When Ta3V3Rh2 (R32, rhombohedral) is calculated with r²SCAN+SOC, the density of states within about 0.2 eV of the Fermi level is 0.658 states/eV per atom.

We ran DFT-HSE06 on InGaAlP3 (Pm, monoclinic) and found that its calculated widest gap near the Fermi level is 2.167 eV and its calculated gap between filled and empty levels is 2.167 eV.

We ran r²SCAN+SOC on a hafnium-for-titanium substitution (HfTi) in TiCoSi (P-62m, hexagonal) (sublattice concentration 1/9) (remark: doubtful: the average over energy may be far from the value at the Fermi level itself, and can even change the other way) and found that its density of states within about 0.4 eV of the Fermi level is 0.623 states/eV per atom.

We ran DFT (LDA) on an oxygen-for-fluorine substitution (OF) (3-fold site) in KCd2F5 (Immm, orthorhombic) (sublattice concentration 1/20) (remark: doubtful: it includes the strain energy of another functional's geometry) and found that its substitution energy is 3.9 eV.

We ran DFT-PBEsol on the Nb5VW4(110) surface (P4/mmm, tetragonal) (9.0 Å thick film) and found that its calculated band gap is 0.0 eV.

When SrCa3FePtO8 (Amm2, orthorhombic) is calculated with DFT-r2SCAN, the volume is 13 Å³ per atom.

We ran DFT-HSE06 on the MoCr4(100) surface (I4/m, tetragonal) (12.9 Å thick film) and found that its work function is 4.3 eV.

We ran r²SCAN+SOC on a cadmium-for-indium substitution (CdIn) (4-fold site) in Au2CuIn2Sn (P-4m2, tetragonal) (sublattice concentration 1/8) (remark: doubtful: it includes the strain energy of another functional's geometry) and found that its substitution energy is 0.3 eV.

We ran DFT-HSE06 on Sr3TiAl2O9 (P-3m1, trigonal) and found that its density of states within about 0.4 eV of the Fermi level is 0.406 states/eV per atom.

When Fe2PtPdNi2 (P4/mmm) is calculated with HISS (remark: doubtful: the cells may be in different spin or electronic states, so their differences needn't come from the stated change), the magnetic moment is 1.5 μB per atom.

We ran PET-MAD-S 1.6 (machine-learned potential) on the (100) surface of Pd2SnP (Pnma) (13.8 Å film) and found that its surface energy is 0.9 J/m².

When SrAg2RhF8 (P2/m, monoclinic) is calculated with DFT-r2SCAN, the lattice constant a is 4.326 Å, the lattice constant b is 7.298 Å and the lattice constant c is 5.443 Å.

When an aluminum-for-tin substitution (AlSn) in ZrIrSn (P-62c, hexagonal) (sublattice concentration 1/12) is calculated with r²SCAN+SOC (remark: doubtful: it includes the strain energy of another functional's geometry), the substitution energy is -0.5 eV.

When a neutral indium-on-arsenic antisite defect (InAs) (site 1 of 5) in In4Al2As5Sb (P3m1, trigonal) (36-atom supercell) is calculated with rMS-RPBEl (remark: doubtful: the moment doesn't fit the electron count, so bands are partly filled on this k-mesh), the net spin moment of the cell is 1.111 μB and the largest spin moment on one atom is 0.155 μB.

When Na2HgF4 (C2/m, monoclinic) is calculated with DFT-PBEsol, the formation energy is -2.2 eV per atom.

We ran mBEEF on a chromium-for-niobium substitution (Cr_Nb) in ZrNbV2Ge2 (P4mm, tetragonal) (sublattice concentration 1/4) and found that its density of states within about 0.4 eV of the Fermi level is 0.512 states/eV per atom, its spin polarisation near the Fermi level is 6.92 %, its net spin moment of the cell is 2.645 μB and its largest spin moment on one atom is 3.404 μB.

We ran r²SCAN+rVV10 on a neutral Cu-on-S antisite in CaCu3S3 (R-3) (28-atom cell) and found that its density of states within about 0.4 eV of the Fermi level is 0.587 states/eV per atom.

When the Ru2CuO6(100) surface (P42/mnm, tetragonal) (9.0 Å thick film) is calculated with DFT-PBEsol, the surface energy is 1.3 J/m².

When GdHg (Pm-3m, cubic) is calculated with DFT-PBEsol, the lattice constant a is 3.691 Å, the density is 11.81 g/cm³, the mean distance to the nearest neighbour is 3.197 Å and the shortest distance between two atoms is 3.197 Å. Experimentally, it has a = 3.719 Å (diffraction).

We ran B3PW91 on a neutral antimony-on-phosphorus antisite defect (SbP) in ordered In0.5Ga0.5P0.25Sb0.75 (Amm2, orthorhombic) (32-atom supercell) (remark: doubtful) and found that its calculated gap between filled and empty levels is 0.130 eV.

We ran r²SCAN+SOC on the ZrNbGa(100) surface (I4/mmm, tetragonal) (7.6 Å thick film) and found that its work function is 3.7 eV.

We ran DFT-HSE06 on Mg2LaSi2 (I4/mmm, tetragonal) and found that its density of states within about 0.4 eV of the Fermi level is 0.362 states/eV per atom.

We ran DFT-HSE06 on a (001)-oriented slab of LiYbO2 (roughly 7 Å in thickness, outermost Yb sites occupied by Fe) and found that its magnetic moment is 0.8 μB per atom.

When an iridium-for-cobalt substitution (IrCo) in Hf2MnCo3 (R-3m, rhombohedral) (sublattice concentration 1/12) is calculated with MACE-MPA-0 (machine-learned potential), the substitution energy is -0.8 eV.

When Te substituting for Sb in Al2AsSb (R-3m) (1 in 13) is calculated with MS1, the density of states within about 0.4 eV of the Fermi level is 0.342 states/eV per atom.

When a sheet of WMo4Se10 (Cm) (1 layer) is calculated with HSE06+D3(BJ), the ionization energy is 5.7 eV.

When InGa3AsSb3 (Amm2) is calculated with PET-OMAD-S (machine-learned potential), the volume is 28 Å³ per atom.

When BaPdS2 (Cmcm, orthorhombic) is calculated with HSEsol, the calculated band gap is 1.4 eV.

We ran vdW-DF-cx on the (11-20) surface of Hf3ZrC2N2 (R3m) (6.5 Å film) (remark: doubtful: it includes the strain energy of another functional's geometry) and found that its surface energy is 3.7 J/m².

We ran MS-B86bl on the MgLa2Y(110) surface (P4mm, tetragonal) (7.8 Å thick film) (remark: doubtful: it includes the strain energy of another functional's geometry) and found that its surface energy is 0.8 J/m².

When the L12 Fe3Ni(111) surface (Pm-3m, cubic) (8.0 Å thick film) is calculated with DFT-PBEsol, the work function is 5.1 eV.

When BaZnIn (C2/m, monoclinic) is calculated with DFT-r2SCAN, the lattice constant a is 11.64 Å, the lattice constant b is 5.053 Å and the lattice constant c is 8.282 Å.